Simulation summary

LaZrNbO6 (space group No. 149)
functional: PBE0
ΔH_f: -3.3 eV atom⁻¹

Li3LaTi2Nb2O12 (space group R3)
functional: DFT (r2SCAN)
ΔH_f: -3.0 eV atom⁻¹

Mg2ZnF6 (space group No. 136), temperature: 300
functional: DFT (r2SCAN)
c-axis lattice thermal conductivity at 300 K from the Boltzmann transport equation with r2SCAN: 10.61 W m⁻¹ K⁻¹

GeBr4 (space group P-43m)
functional: r²SCAN+rVV10
cell volume per atom: 35 Å3/atom
measured: GeBr4 (P21/c): volume = 34.68 Å³/atom (93 K, diffraction)

PbTi3O7 (space group No. 11)
functional: hybrid DFT (HSE06)
Δn at 193 nm (HSE06 bands): 0.392
193 nm refractive index calculated with the HSE06 hybrid functional: 2.35

Tl3InSb2Te2Se4 (space group No. 164)
functional: DFT (r2SCAN)
bulk modulus: 39 GPa

As2S3 (space group P63cm)
functional: r²SCAN+rVV10
bulk modulus: 15 GPa
measured: As2S3 (amorphous): bulk modulus = 13 GPa (adiabatic)

MgGaF3 (space group R3m)
functional: DFT (r2SCAN)
net spin moment: 0.0 μB per atom

ZrIrIn (space group No. 189)
functional: DFT (r2SCAN)
ΔH_f: -0.7 eV atom⁻¹

Cr2SiO5 (space group No. 2)
functional: DFT (r2SCAN)
largest atomic magnetic moment: 2.39 μB
magnetic polarization J: 0.00 T
FM stabilisation energy against the most favourable competing order: -53 meV per magnetic atom

CoTa2O6 (space group P42/mnm)
functional: r²SCAN+U
largest atomic magnetic moment: 2.63 μB
magnetic polarization J: 0.00 T
FM stabilisation energy against the most favourable competing order: -3 meV per magnetic atom

AgBaCuSiTe4 (space group No. 82), temperature: 300
functional: Boltzmann equation in PET-MAD, on a structure that the potential relaxed and DFT didn't
mean phonon thermal conductivity κ_ph at 300 K from the Peierls-Boltzmann equation with a learned interatomic potential: 0.56 W m⁻¹ K⁻¹
maximum directional lattice thermal conductivity κ_lat at T = 300 K (BTE with MLIP force constants): 0.66 W m⁻¹ K⁻¹
min. principal κ_L (300 K, BTE, MLIP): 0.36 W m⁻¹ K⁻¹
lattice thermal conductivity anisotropy ratio κ_max/κ_min at 300 K (BTE, machine-learned potential): 1.81
isotopically pure mean κ_L at 300 K (MLIP, BTE): 0.58 W m⁻¹ K⁻¹
mean frequency-normalised phonon linewidth at 300 K from MLIP-based Boltzmann transport: 7.99 %

YAu2Sn (space group No. 225)
functional: DFT (r2SCAN)
ΔH_f: -0.7 eV atom⁻¹

KScSi (space group No. 129)
functional: DFT (r2SCAN)
bulk modulus: 29 GPa

Tb2Sc3S7 (space group No. 12)
functional: r²SCAN, from the Fermi surface
mean free-carrier plasma frequency ω_pl: 2.09 eV

Fe2Sb4O(CO2)4F24 (space group No. 5)
functional: r²SCAN+U+rVV10
net spin moment: 0.0 μB per atom

GaAlGeSiAs2 (space group No. 156)
functional: DFT (r2SCAN)
bulk modulus: 76 GPa

ZrW2O8 (space group C2/c), (001) surface
functional: DFT (r2SCAN)
surface energy: 0.7 J/m²

BeW6O12 (space group No. 148)
functional: DFT (r2SCAN)
bulk modulus: 153 GPa

Cu2AlRhO4 (space group P-3m1)
functional: r²SCAN+U
shear modulus μ: 60 GPa
E: 161 GPa

SO2 (space group No. 41)
functional: r²SCAN+rVV10
cell volume per atom: 17 Å3/atom
measured: volume = 18.45 Å³/atom (143 K, diffraction)

AcBi2 (space group No. 64)
functional: r²SCAN+rVV10
cell volume per atom: 36 Å3/atom

ZnPt2Te2 (space group No. 166)
functional: r²SCAN+D4
bulk modulus: 71 GPa

MnFeCo2 (space group No. 225)
functional: DFT (r2SCAN)
shear modulus μ: 125 GPa
E: 310 GPa